compound  symmetry  case  functional  volume [Å³/atom]  expt.
NiCoGe2Si2  R3m, no. 160  under 5 GPa  MACE-MPA-0 (machine-learned potential)  13.9  -
ruthenium cobalt silicide (Ru2Co3Si10)  R-3m, no. 166  under 5 GPa  PBEsol  13.1  -
strontium iron tantalum oxide (Sr2FeTaO6)  P4/mmm, no. 123  -  r2SCAN  12.7  Sr2FeTaO6 (P21/c): volume = 12.57 Å³/atom (diffraction)
Fe-Ni compound Fe3Ni  Cmmm, no. 65  -  PBEsol  10.9  -